Computed values

Q: What does PET-OMat-S (machine-learned potential) give for In4SbAs2P (Pm) (2 + 2 superlattice)?
A: The bulk elastic modulus is 46 GPa.

Q: What does HSE06 give for Ga2Al2PAs3 (Pmm2)?
A: The volume per atom is 22.1 A^3/atom.

Q: What does PET-MAD-S 1.6 (machine-learned potential) give for Hf2GaC (R-3m)?
A: The bulk elastic modulus is 137 GPa.

Task: estimate the HSEsol result for Eu2HFCl2 (P-4m2) (1 + 1 superlattice).
Answer: calculated band gap 2.17 eV

Q: What does r2SCAN give for HfTiCo2Pd2In2 (P4mm) (periodic 1/1 multilayer)?
A: The net spin moment is 0.26 μB/atom.

Q: What does MN12-L give for ZrTiO4 (Pmmm) (periodic 1/1 multilayer)?
A: The calculated band gap is 2.73 eV.
In experiments on ZrTiO4 (alloy, Pbcn), the band gap is 3.65 eV (diffuse reflectance at room temperature).

Q: What does r2SCAN give for ZnRuPt3 (P2/m) (1 + 1 superlattice)?
A: The Zn–neighbour distance averaged over the 12 closest atoms is 2.715 Å and the Ru–neighbour distance averaged over the 12 closest atoms is 2.717 Å.

Q: What does r2SCAN give for NbIrNi4 (F-43m)?
A: The volume per atom is 12.0 A^3/atom.

Q: What does SCAN give for Ta3Nb3Te2 (R32) (1 + 1 superlattice) (remark: doubtful: it includes the strain energy of another functional's geometry)?
A: The heat of formation is -0.12 eV/atom.

Task: estimate the r2SCAN result for ZrNi2Ge2 (I4/mmm).
Answer: DOS near E_F (about ±0.4 eV) 0.615 states/eV per atom

Q: What does MACE-MPA-0 (machine-learned potential) give for Cr6CoRh (Pm-3) (periodic 1/1 multilayer)?
A: The modulus of rigidity (Hill average) is 82.84 GPa, the Hill Young's modulus E_H is 213.5 GPa, the maximum zone-centre phonon frequency ω_max of the modelled cell is 211.4 cm-1, the ν_VRH is 0.288, the v_L (polycrystal) is 5.831 km s⁻¹ and the transverse elastic wave velocity in the polycrystal is 3.180 km s⁻¹.

Q: What does TM give for HfPdNiAl (F-43m) (remark: doubtful: it includes the strain energy of another functional's geometry)?
A: The heat of formation is -0.66 eV/atom.